Calculated properties

| Compound | Symmetry | Case | Theory | Remark | Net moment [μB per atom] | experimental value |
|---|---|---|---|---|---|---|
| MnGeO3 ilmenite | - | - | MS2 | - | 0.00 | - |
| kagome Sn6Mn6Lu | - | ↑↓↑↓ spin stacking of (0001) planes | DFT (PBE) | - | 0.00 | - |
| monoclinic CoMnTe2S2 | Pm, #6 | (001) biaxial strain, ε_∥ = +3.6%, ε_⊥ = 0 | DFT (PBE) | doubtful | 0.35 | - |
| FePt2Ni9 | P4/mmm | - | DFT-LDA | - | 0.73 | - |
| hexagonal CrSe | P6_3mc, #186 | - | HSE06 hybrid DFT | - | 2.00 | - |
| orthorhombic Fe7Sc2P4 | Pmn2_1, #31 | - | DFT (PBE) | - | 0.38 | - |
| tetragonal Fe4SbAs | P4mm, #99 | (110) plane strained biaxially by -3.6% | r2SCAN+rVV10 | - | 1.64 | - |
| TiPO3 | - | freestanding sheet | HSE06 hybrid DFT | - | 0.23 | - |
| VFeP2S6 | C2 | +1% biaxial strain in the (001) plane | rVV10 | - | 0.10 | - |
| tetragonal AlZnMn2 | P4/mmm, #123 | - | DFT (PBE) | - | 1.26 | - |
| orthorhombic Ga4NiFeLa2 | Amm2, #38 | - | WC | - | 0.25 | - |
| hexagonal CuNiMg4 | P6_222, #180 | - | DFT (PBE) | - | 0.00 | - |
| rhombohedral HgFe3Rb4F12 | R-3m, #166 | - | r2SCAN meta-GGA | - | 0.60 | - |
| monoclinic FeNaO2 | C2/m, #12 | +2% strain along the [001] axis, no transverse cell relaxation | r2SCAN meta-GGA | - | 0.00 | unstrained FeNaO2 (R-3m): saturation moment per atom = 1.25 μB (in a saturating field, pulsed-field magnetization to 25 T) |
| tetragonal NiCoFe2 | P4/mmm, #123 | under +1.5% shear between [001] and [100] | DFT (PBEsol) | - | 1.94 | - |
| tetragonal NiRb2CsF5 | P4/mbm, #127 | - | r2SCAN meta-GGA | - | 0.22 | - |